Calculated properties

We ran rev-vdW-DF2 on Ir(C2H4)Cl2 adsorbed on Ir(111) (remark: some starts fell apart, so it may be short-lived) and found that its nearest-neighbor distance from adsorbate Ir to surface Ir is 2.63 Å, its minimum bond length from adsorbed-species chlorine to surface iridium is 2.39 Å, its Ir–C bond length in the adsorbate is 2.16 Å, its C–H bond length in the adsorbate is 1.09 Å, its C-C bond length of the adsorbed species is 1.42 Å and its r_max(Ir–Cl), adsorbate-internal bonds is 2.32 Å.
When the reaction RuEt(CO)2* + H2 → RuH(CO)2* + C2H6 on methylated amorphous SiO2 (a model of SiOCH), with 2.8 Si-CH3 and 1.4 OH per nm², carrying the product of O-H* + RuCpEt(CO)2 → O-RuEt(CO)2* + CpH (1.45 nm² cell) is calculated with rev-vdW-DF2//r²SCAN+rVV10 (remark: not checked against measurements; one patch of a glass that a learned potential made; the slab may have a lower form), the TS energy relative to separated reactants is 0.10 eV, the reaction energy from the separated reactants to the adsorbed products is -0.78 eV, the overall energy change of reaction from isolated reactants to isolated products is -0.57 eV and the desorption energy of the gaseous by-product is 0.21 eV.
When one Si atom on free-standing monolayer h-BN with a single N vacancy (the relaxed defect's two sides differ, and one is called the upper) is calculated with HSE06-D3(BJ) on r²SCAN+rVV10 geometries (remark: r2SCAN+rVV10 missed the one such barrier measured; partly strain, at r2SCAN+rVV10's lattice constant), the energy of the penetration transition state with respect to the isolated atom is -2.44 eV and the energy relative to an adatom on the pristine sheet (at the transition state for passing through) is -1.66 eV.
We ran r²SCAN+rVV10 on a gain peak (mostly the Si-H stretch of SiH bonded to three Si) in the infrared difference spectrum (after less before, reacting groups only, field normal to the surface, 20 cm-1 line width) of the step O-H* + HfCl4 → O-HfCl3* + HCl on Si(100)-(2×1) surface made up of H–Si–Si–OH dimers with all OH groups on one side of the row (1.2 nm² cell) (remark: the product may have lower forms) and found that its harmonic normal-mode frequency is 2189 cm^-1.
When CCH2CH2CO_ads on ruthenium (0001) is calculated with rev-vdW-DF2, the minimum bond length from adsorbed-species carbon to surface ruthenium is 2.00 Å, the minimum bond length from adsorbed-species oxygen to surface ruthenium is 2.13 Å, the r_max(C–C), adsorbate-internal bonds is 1.53 Å, the C–H bond length in the adsorbate is 1.10 Å and the C–O bond length in the adsorbate is 1.27 Å.
We ran scalar-relativistic r²SCAN on an isolated pair of neutral He and La atoms (lowest electronic state found, head-on collision, by centre-of-mass energy) (remark: not checked against measurements; r2SCAN's free La atom has a configuration that isn't the lowest in CCSD(T)) and found that its minimum approach distance at an energy of 1 eV is 1.894 Å, its minimum approach distance at an energy of 3 eV is 1.615 Å, its minimum approach distance at an energy of 10 eV is 1.292 Å, its minimum approach distance at an energy of 30 eV is 0.989 Å and its minimum approach distance at an energy of 100 eV is 0.706 Å.
When the gas-phase dissociative electron attachment e⁻ + Ru(acac)2(CO)2 → Ru(acac)2(CO)⁻ + CO (acac: acetylacetonato) is calculated with PBE0-D3(BJ)//ωB97X-D3(BJ) (remark: not checked against measurements), the thermochemical threshold Eth(0 K) is 0.73 eV.
We ran r²SCAN with semicore states on a Ga atom (bonded to 5 O at 1.86 to 2.04 Å) in indium gallium oxide (amorphous, 2 In per 1 Ga) (defect-free, quenched sample 2) (remark: such values missed their lab check; a learned potential made the glass) and found that its C_Q(⁷¹Ga) is 9.3 MHz.
When an O atom (neighbours Ga at 1.85 Å (which has 4 O), In at 2.07 Å (4 O), In at 2.16 Å (5 O); 2.84 Å from the defect) at an O vacancy (charge +2; the missing O was bonded to 1 In, 1 Ga and 1 Zn; nearest metals Ga at 1.8 Å, Zn at 1.8 Å, In at 2.2 Å, Zn at 2.8 Å and Zn at 3.3 Å) in reduced-density amorphous InGaZnO4 (ρ = 5.53 g cm⁻³) is calculated with r²SCAN with a full core hole (remark: such values missed their lab check; a learned potential made the glass), the oxygen K-edge absorption threshold shift ΔE relative to the same atom in the absence of the defect is -0.46 eV and the E_centroid(with defect) − E_centroid(without defect) for the same atom's O K-edge absorption is 0.06 eV.
When a F–Si defect pair (F(O)–Si(Hf)) in monoclinic hafnium oxide (P21/c) (charge +1, at a 3-fold site of O, C1 symmetry, atom: the defect's Si, with 5 O as neighbours) is calculated with PBEsol at r²SCAN's lattice, the Einstein wavenumber ν̃_E in the stiffest direction with the remaining atoms held fixed is 521 cm^-1.
When the gas-phase dissociative ionization e⁻ + SiH3(OSiMe3) → SiH3 + OSiMe3⁺ (rearranged) + 2 e⁻ is calculated with r²SCAN-D4//ωB97X-D3(BJ) (remark: not checked against measurements), the thermochemical threshold Eth(0 K) is 11.30 eV.
We ran r²SCAN on HSE06 geometries on a native N interstitial (N(i)) in wurtzite aluminum nitride (charge -2, spin 1/2, about Cs symmetry, nucleus: N with 4 Al at 1.88 to 1.91 Å, 5.12 Å from the atom with the most spin) (remark: this charge is never the stable one; in a test radical the isotropic part was over 25% off the all-electron value) and found that its ¹⁴N Fermi contact hyperfine constant is 5.85 MHz and its ¹⁴N dipolar HFCC A_dip (A∥ = A_iso + 2A_dip) is 0.97 MHz.
When La2RhIn8 (P4/mmm) (r2SCAN structure) is calculated with HSE06 + Boltzmann transport with a constant relaxation time (remark: the same calculation in r2SCAN missed its lab check on Hall coefficients for a constant mean free path; so anisotropic that a polycrystal's value can lie far from the mean), the weak-field ordinary Hall coefficient at 295 K with the magnetic field along the a axis is -2.47 ×10⁻¹⁰ m³/C, the low-field ordinary Hall coefficient RH at 295 K for B ∥ c is -4.64 ×10⁻¹⁰ m³/C and the ordinary RH at 295 K (low-field limit, directional average, negative if electron-like) is -3.19 ×10⁻¹⁰ m³/C.
When a H–H defect pair (H(i)–H(i)) in hafnon (hafnium silicate) (charge 0, atom: O with 1 Si at 1.63 Å and 2 Hf at 2.14 to 2.24 Å, 2.2 Å from the defect) is calculated with HSE06 ΔSCF on r²SCAN geometries (remark: such values missed their lab check), the EB(O 1s) − EB(O 1s, perfect crystal) is 0.15 eV.
We ran r²SCAN-D4/SMD//B3LYP-D4 on Si-H bond cleavage in Si(GeH3)(SiH3)2-H (SiGe cluster model) by aqueous OH⁻ (3 further explicit waters, etchant at 1 mol/L, associative path) (remark: this method missed its lab check) and found that its ΔG(separated reactants → reactant complex) at 25 °C is 31.1 kJ mol⁻¹, its activation free energy from the separated reactants to the first transition state (Si–O bond formation) at 25 °C is 53.4 kJ mol⁻¹, its G(adduct intermediate) − G(separated reactants) at 25 °C is 27.8 kJ mol⁻¹, its free energy of the Si–H cleavage/H-transfer transition state TS2 at 25 °C relative to the reactants at infinite separation is 77.2 kJ mol⁻¹ and its relative Gibbs energy of the post-reaction complex (25 °C, separated reactants as zero) is -56.2 kJ mol⁻¹.
When CH3 adsorbed on Rh(111) precovered with 6.0 Cl per nm² (1.01 nm² cell) is calculated with rev-vdW-DF2 (remark: this method missed its lab check on clean surfaces), the Ead (negative = bound) is -2.06 eV and the weakening of adsorption relative to the clean surface (positive if weaker) is 0.07 eV.
We ran r²SCAN+rVV10 on the NiAl(110)-supported Ni_5 cluster (bare support) (lowest form found, unreacted with the surface) (remark: this method missed its lab check; a larger cell may hold a lower, longer shape) and found that its ΔE for detaching one adatom to infinite separation on the surface is 0.56 eV.
When an isolated Si⁰–As⁰ atom pair (lowest electronic state found, the interaction energy over the bare nuclei's repulsion) is calculated with scalar-relativistic r²SCAN (remark: not checked against measurements), the screening function φ(0.5 Å) is 0.0698, the screening function φ(0.6 Å) is 0.0479, the screening function φ(0.7 Å) is 0.0319, the screening function φ(0.8 Å) is 0.0218, the screening function φ(0.9 Å) is 0.0154 and the screening function φ(1 Å) is 0.0112.
When substitutional Sb on the Si site (Sb(Si)) in sinoite (disilicon dinitride oxide) (in its lowest form at each charge) is calculated with r2SCAN (remark: not checked against measurements), the ε(+1/0) − Ev is 2.39 eV, the pressure coefficient of the energy separation from the VBM up to the (+1/0) level is 31 meV/GPa and the pressure coefficient of the (+1/0) transition level relative to the conduction band, as depth below the CBM is 36 meV/GPa.
When the aqueous conversion of [CeCl(H2O)7]²⁺ (dodecahedral, doublet) to [CeCl(H2O)6]²⁺ (capped trigonal prismatic, doublet) (balanced by liquid water) is calculated with LC-ωPBE-D3(BJ)/SMD//B3LYP-D4 with no outer waters (remark: not checked against measurements), the standard-state Gibbs free energy change (25 °C) is 5.0 kJ mol⁻¹.
We ran ωB97M-V//ωB97X-D3(BJ) on the gas-phase dissociative electron attachment e⁻ + hfac → CF3CCHC(O)CF3⁻ + O (parent molecule: the neutral radical of the hexafluoroacetylacetonato ligand) (remark: not checked against measurements) and found that its thermochemical threshold Eth(0 K) is 2.31 eV.
We ran CCSD(T)//ωB97X-D3(BJ) on the gas-phase ion-pair formation e⁻ + InH2I → InHI⁺ + H⁻ + e⁻ (remark: not checked against measurements) and found that its thermochemical threshold Eth(0 K) is 9.21 eV.
We ran optB88-vdW//rev-vdW-DF2 on NiBr2 (nickel bromide) (R-3m) (remark: open d shells are described poorly without a U; on a k-mesh that can miss the band edges) and found that its theoretical energy gap is 0.82 eV. Experimentally, it has a band gap of 3.5 eV (single crystal, 100 K, photoconductivity).
When an isolated pair of neutral Cr and Cs atoms (lowest electronic state found, relative to the separate atoms) is calculated with scalar-relativistic MP2 (remark: not checked against measurements; less sure, as one determinant describes the pair poorly), the interaction potential at an internuclear distance of 0.9 Å is 265.9 eV, the interaction potential at an internuclear distance of 1.5 Å is 23.76 eV, the interaction potential at an internuclear distance of 2.2 Å is 2.000 eV, the interaction potential at an internuclear distance of 2.4 Å is 0.999 eV, the interaction potential at an internuclear distance of 2.6 Å is 0.428 eV and the interaction potential at an internuclear distance of 2.8 Å is 0.066 eV.